DFT results

Crystal	Space group	Case	Functional	Remark	Result	expt.
MnP-type NiSi	Pnma	+4.5% shear strain between [010] and [100]	DFT-LDA	-	electronic density of states near the Fermi level (within about 0.2 eV) 0.256 states/eV per atom; E(ε) − E(0) 10.75 meV/atom; shear component of the stress tensor 6.600 GPa	-
Li2Pb	Fm-3m	-	DFT (PBE)	doubtful	electronic density of states near the Fermi level (within about 0.2 eV) 0.655 states/eV per atom	-
trigonal FeCoCu	No. 156	-	EAM (force field)	-	Hill shear modulus 45.06 GPa; Hill-averaged Young's modulus 122.2 GPa; elastic stiffness c11 239.9 GPa; elastic stiffness c12 108.4 GPa; elastic stiffness c13 78.28 GPa; elastic stiffness c33 263.9 GPa	-
monoclinic PbFe₂O₄	No. 9	-	DFT-LDA	-	calculated direct gap Eg,dir 1.585 eV	-
rhombohedral BaFe₂TiO₆	No. 146	-1% [0001] uniaxial strain	DFT (r2SCAN)	-	harmonic average of the effective mass of holes over crystal directions 1.831 mₑ; highest spin magnetic moment among all atomic sites 3.948 Bohr magnetons; E(ε) − E(0) 0.860 meV/atom; uniaxial stress (tension positive) -2.101 GPa	-
trigonal Ga₃AlSb₄	No. 156	-	DFT-LDA	-	cell volume per atom 27.8 Å3/atom	-
Sn3N4	I-43d	-	rev-vdW-DF2	-	E_form 0.31 eV/atom	-
orthorhombic Cu₆SnSi	No. 25	+2.4% [010] uniaxial strain	PET-OMAD-S (machine-learned potential)	-	cell volume per atom 12.8 Å3/atom	-
tetragonal WSi2	I4/mmm	-	DFT (PBEsol)	-	electronic density of states near the Fermi level (within about 0.2 eV) 0.085 states/eV per atom; Hill shear modulus 199.5 GPa; Hill-averaged Young's modulus 465.7 GPa; total-energy difference E − E_P6222 -66.50 meV/atom; Voigt-Reuss-Hill Poisson ratio ν_VRH 0.167; polycrystalline longitudinal sound velocity 7.099 km s⁻¹	shear modulus = 204 GPa, Young's modulus = 468 GPa, Poisson's ratio = 0.14
trigonal WMo₃S₃Se₅	No. 156	(0001) biaxial strain, ε = +0.8%	GFN1-xTB (tight binding)	-	harmonic average of the effective mass of holes over crystal directions 1.159 mₑ; E(ε) − E(0) 1.316 meV/atom; direction-averaged in-plane stress σip (positive for tension) 1.375 GPa	-
trigonal WMoN₂	No. 164	+1.5% [0001] uniaxial strain	DFT (PBE)	-	length of lattice vector a 2.842 Å; length of lattice vector c 5.825 Å; mass density 12.55 g cm⁻³; nearest-neighbor distance averaged over all atoms 2.190 Å; shortest center-to-vertex distance in the N coordination polyhedron 2.187 Å; distance from N to its farthest first-shell neighbor 2.200 Å	-
Mn2FeGe	Ama2	-	DFT (PBE)	-	length of lattice vector a 4.163 Å; cell parameter along the b axis 8.935 Å; length of lattice vector c 5.133 Å; mass density 8.292 g cm⁻³; nearest-neighbor distance averaged over all atoms 2.494 Å; shortest center-to-vertex distance in the Mn coordination polyhedron 2.469 Å	-
trigonal TiCo₆Ge₃Si₃	No. 156	(0001) biaxial strain, ε = -2%	DFT (PBEsol)	-	electronic density of states near the Fermi level (within about 0.4 eV) 0.714 states/eV per atom; spin polarization near the Fermi level -0.71 %; highest spin magnetic moment among all atomic sites 0.168 Bohr magnetons; E(ε) − E(0) 12.19 meV/atom; direction-averaged in-plane stress σip (positive for tension) -8.620 GPa	-
tetragonal SnO₂	No. 137	-	DFT (PBE)	-	calculated direct gap Eg,dir 1.098 eV	SnO2 (tetragonal, P42/mnm): band gap = 3.6 eV
hcp Ag	No. 194	+1% strain along [0001], no Poisson relaxation	EAM (force field)	without LO-TO splitting	highest phonon wavenumber at q = 0 (without LO–TO splitting) 158 cm⁻¹	-
B2 RhMg	-	-	vdW-DF-C09	doubtful	electronic density of states near the Fermi level (within about 0.2 eV) 0.602 states/eV per atom	-
Hf2TiN3	C2/m	+3.6% uniaxial strain along [001]	DFT (PBE)	-	electronic density of states near the Fermi level (within about 0.4 eV) 0.371 states/eV per atom; E(ε) − E(0) 14.95 meV/atom; uniaxial stress (tension positive) 12.05 GPa	-
PbSnS2	P4mm	-	rev-vdW-DF2	doubtful: the cell is unstable against strain in DFT	elastic stiffness c11 31.27 GPa; elastic stiffness c12 73.85 GPa; elastic stiffness c13 19.25 GPa; elastic stiffness c33 30.89 GPa; elastic stiffness c44 6.38 GPa	-
trigonal TiTaAl₂	No. 156	(0001) biaxial strain, ε = +2.4%	DFT (PBEsol)	doubtful: the average over energy may be far from the value at the Fermi level itself, and can even change the other way	electronic density of states near the Fermi level (within about 0.4 eV) 0.849 states/eV per atom	-
delta-WN	P-6m2	+1.2% uniaxial strain along [1-100]	DFT-LDA	-	lowest zone-center optical phonon frequency (negative if imaginary) 480.6 cm⁻¹	-
MoSSe	-	two-dimensional crystal	DFT (PBEsol)	-	lowest zone-center optical phonon frequency (negative if imaginary) 130.5 cm⁻¹	-
hexagonal Y₂ScAlO₆	No. 187	under 9 GPa pressure	DFT (PBEsol)	-	harmonic average of the effective mass of holes over crystal directions 1.351 mₑ	-
4H-Ge	-	(0001) biaxial strain, ε = -3%	Tersoff (force field)	-	cell volume per atom 21.6 Å3/atom	unstrained Ge (Fd-3m): volume = 22.63 Å³/atom (diffraction)
rhombohedral InGaSe₂	No. 160	-	PET-MAD-S 1.6+D3(BJ) (machine-learned potential)	-	elastic stiffness c44 10.17 GPa	-